How well do first-principles methods describe C5H6ClCrNO3 (Cc)?

### Volume
| source | value | notes |
|---|---|---|
| r2SCAN+rVV10 | 11.39 Å³/atom | calculated |
| lab | 11.87 Å³/atom | 120 K, diffraction |